When tungsten phosphide in P-6m2, No. 187 is calculated with PBE+SOC, the atomic volume is 14.6 Å³ per atom. Measurements on WP (Pnma) find a volume of 14.39 Å³/atom (diffraction).
When ZrSiC₂ in R3m, No. 160 is calculated with DFT (PBE), the atomic volume is 13.5 Å³ per atom.
When ordered Cd₀.₅Zn₀.₅Se in Pmc2₁, No. 26 is calculated with r2SCAN+D3(BJ), the calculated VBM–CBM gap is 1.25 eV. As measured, Cd0.5Zn0.5Se (alloy, F-43m) has a band gap of 2.1 eV (experimental value quoted from Adachi's 2009 compilation).
We ran DFT (PBE) on Ni2InSb in Pmma (+2% uniaxial strain along [001]) and found that its atomic volume is 17.7 Å³ per atom.